Computed values

1. CsAgCl2 [Cmcm]: PBE energy of formation -1.26 eV/atom
2. GeZrO$_4$ [P2$_1$/m, no. 11]: rigid-ion Morse (force field) (remark: doubtful: it relaxed to a cell whose proportions differ from the given one's by over 8%) volume 12.0 Å³/atom; vs experimental value: GeZrO4 (I41/a): volume = 10.41 Å³/atom (diffraction)
3. ordered MoS$_{1.5}$Te$_{0.5}$, nanosheet: HSE06 theoretical band gap 1.99 eV
4. SiGe [Pmma], neutral Si interstitial, 32-atom cell, Si-rich: vdW-DF-cx (remark: doubtful: it includes the strain energy of another functional's geometry) defect formation energy 3.60 eV